vdW-DF2 predicts that BiIrTe in Pmn21, No. 31 has a wavenumber of the lowest-lying optical phonon at the Brillouin zone centre (negative if imaginary) of 64.18 cm^-1.

r2SCAN predicts that Co2GaLa in P63/mmc, No. 194 (on the lattice of LaPd2Ga) has a nearest-neighbor distance averaged over all atoms of 2.563 Å and a mean distance d_avg of the 11 nearest atoms from the Co site of 2.974 Å.

PET-MAD-S 1.6+D3(BJ) (machine-learned potential) predicts that butter of arsenic in R-3, No. 148 (at 2 GPa) (remark: without LO-TO splitting) has a highest phonon wavenumber at q = 0 (without LO–TO splitting) of 390 cm^-1.

rev-vdW-DF2 gives Mo2PtSe8Ti in P2/m, No. 10 (at 2 GPa) a N(E) within ~0.4 eV of EF of 0.659 states/eV per atom.

N12 predicts that Al2BP4Y in Imm2, No. 44 has a N(E) within ~0.2 eV of EF of 0.296 states/eV per atom.

MACE-MPA-0 (machine-learned potential) predicts that FeGeNi6 in P4/mmm, No. 123 (-0.8% uniaxial strain along [001]) has an atomic volume of 11.3 Å³ per atom.

When Pb2ScNbO6 (alloy, Pm-3m) is measured, the band gap is 3.2 eV (optical absorption edge). vdW-DF-cx predicts that Pb2ScNbO6 in C2/m has a theoretical band gap Eg of 2.29 eV.

PET-MAD-S 1.6 (machine-learned potential) gives Mg5Lu in P4/mmm an atomic volume of 23.6 Å³ per atom.

MACE-MPA-0 (machine-learned potential) predicts that YPt3Ge in P4mm has a formation energy from the elements of -0.90 eV/atom.

LDA+SOC gives Fe5Ge in P-3m1 (no spin) (remark: doubtful: it includes the strain energy of another functional's geometry) a total energy with respect to the ferromagnetically initialised solution of 155.9 meV per Fe atom.

r2SCAN gives MgTe2Ti in P63/mmc, No. 194 an atomic volume of 23.9 Å³ per atom.

rVV10 gives C26H10F4S4 in P21/c, No. 14 (at 2 GPa) (remark: without LO-TO splitting) a highest phonon wavenumber at q = 0 (without LO–TO splitting) of 3181 cm^-1.

PET-MAD-S 1.6 (machine-learned potential) gives Au2BiIn in P4/mmm, No. 123 an atomic volume of 24.4 Å³ per atom.

PBEsol gives LiFeSe2 in I41/amd a magnetic moment per atom of 0.64 μB/atom.

PET-MAD-S 1.6 (machine-learned potential) gives GaAl4N2As3 in I-4m2 (on the lattice of InAl4N2As3) an elastic stiffness coefficient c44 of 71.88 GPa, a Voigt-Reuss-Hill Poisson ratio ν_VRH of 0.207, a longitudinal wave velocity of the polycrystalline aggregate of 6.192 km/s, a speed of sound (shear waves, polycrystal) of 3.764 km/s and a Debye temperature from elastic constants of 474.3 K.

PBEsol gives Ru4CuNi in P3m1 an atomic volume of 12.7 Å³ per atom.

PET-OMAD-S (machine-learned potential) gives B4Cu4SSe6Te in P1, No. 1 a wavenumber of the lowest-lying optical phonon at the Brillouin zone centre (negative if imaginary) of 61.16 cm^-1.

HSE06 predicts that Au3GaMn in P21/m, No. 11 (spins ferromagnetic) has a N(E) within ~0.2 eV of EF of 0.238 states/eV per atom, a near-EF spin polarization of -1.74 % and a highest spin magnetic moment among all atomic sites of 4.514 μB.

GFN1-xTB (tight binding) predicts that Cu8Hg in I4/mmm, No. 139 has a wavenumber of the lowest-lying optical phonon at the Brillouin zone centre (negative if imaginary) of 21.18 cm^-1.

B1WC predicts that Al5As5GaSb in Pmm2, No. 25 (+1.5% shear strain between [100] and [010]) has a theoretical smallest direct gap of 1.725 eV.

PBEsol predicts that Cr2LaSi2 in I4/mmm, No. 139 (-1.6% uniaxial strain along [110]) has an atomic volume of 17.1 Å³ per atom.

PBEsol gives Mo4W5 in C2/m, No. 12 an atomic volume of 15.6 Å³ per atom.

LAK gives Co4Ga2MgW in P4/mmm, No. 123 a magnetic moment per atom of 0.37 μB/atom.

MACE-MPA-0 (machine-learned potential) predicts that Hf4MoN3 in P63/mmc, No. 194 (remark: without LO-TO splitting) has a highest phonon wavenumber at q = 0 (without LO–TO splitting) of 468 cm^-1.

r2SCAN gives RbPH in P1 (on the lattice of CsPH) a modulus of rigidity (Hill average) of 4.16 GPa, a modulus of elasticity (Hill average) of 9.98 GPa, a Voigt-Reuss-Hill Poisson ratio ν_VRH of 0.199, a longitudinal wave velocity of the polycrystalline aggregate of 2.360 km/s and a speed of sound (shear waves, polycrystal) of 1.446 km/s.

vdW-DF2 predicts that Mg7Sn in P-6m2, No. 187 (remark: doubtful) has a N(E) within ~0.2 eV of EF of 0.445 states/eV per atom.

MACE-MPA-0 (machine-learned potential) predicts that Cu2O4Sc in I41/a, No. 88 (on the lattice of GdCu2O4) has an elastic stiffness coefficient c44 of 26.26 GPa, a Voigt-Reuss-Hill Poisson ratio ν_VRH of 0.355, a longitudinal wave velocity of the polycrystalline aggregate of 5.163 km/s, a speed of sound (shear waves, polycrystal) of 2.446 km/s and a Debye temperature from elastic constants of 363.3 K.

PET-OMat-S (machine-learned potential) predicts that Co6IrPtSi4 in Pm, No. 6 (-1% biaxial strain in the (001) plane) has an atomic volume of 11.6 Å³ per atom.

rev-vdW-DF2 predicts that Au3Fe2Ge in P63/mmc, No. 194 has a N(E) within ~0.4 eV of EF of 0.800 states/eV per atom, a near-EF spin polarization of -58.08 % and a highest spin magnetic moment among all atomic sites of 2.979 μB.

SevenNet-0 (machine-learned potential) gives Al2GaInO6 in Cm, No. 8 (remark: doubtful: it relaxed to a cell whose proportions differ from the given one's by over 8%) a wavenumber of the lowest-lying optical phonon at the Brillouin zone centre (negative if imaginary) of 70.97 cm^-1.

rMS-RPBEl gives C4Ge3Pb2Si5 in R3m, No. 160 (at 1 GPa) a N(E) within ~0.4 eV of EF of 0.186 states/eV per atom.

r2SCAN gives BiTh in Imma, No. 74 a N(E) within ~0.4 eV of EF of 0.938 states/eV per atom and a highest Gamma-point phonon wavenumber of the calculated cell of 127.9 cm^-1.